Computed values

At the HSEsol level, layered LiVO2 (R-3m, no. 166) shows a unit-cell edge length a of 2.885 angstrom and a cell parameter along the c axis of 14.403 angstrom. In the lab, it shows a = 2.841, c = 14.75 Å (layered).
At the revTPSS level, tetragonal zirconium silicon sulfide (P4/nmm, no. 129) (remark: the same as without the splitting, since it is a metal in revTPSS) shows a highest Γ phonon frequency (with NAC) of 355 cm-1.
According to B3LYP, monoclinic lithium metaborate has a calculated band gap of 7.33 eV. In the lab, LiBO2 (P21/c) shows an optical gap of 7.56 eV (vacuum-UV transmission cutoff).
According to BEEF-vdW, Ti2CS (P63/mmc) has a speed of sound for longitudinal waves of 8.73 km s⁻¹, a transverse speed of sound of 5.35 km s⁻¹ and a ΘD of 755 K. Measurements on it find a longitudinal speed of sound of 8180 m/s (polycrystal), a transverse speed of sound of 5200 m/s, or 5.2 km/s (polycrystal) and a Debye temperature of 765 K (hexagonal 211 MAX phase, ceramic, calorimetric, specific heat).